Calculated properties

Crystal	Symmetry	Theory	Bulk modulus B [GPa]	experimental value
Nb3CN2	#46	PBEsol	291	-
TiNiCuIn	F-43m	HSE06	145	-
ZnGeTe2	P3m1	rev-vdW-DF2	42	-
PbMgC2O6	#148	PET-OMat-S (machine-learned potential)	81	-
Rb2AcLaSe4	#10	HSE06	32	-
Nb3Mo	#71	HSE06	203	Nb0.75Mo0.25 (alloy, Im-3m): bulk modulus = 188.8 GPa (298 K, ultrasonic pulse superposition)
Au2Cd3	P-3m1	PBEsol	93	-
VTiGe	#189	PBEsol	159	-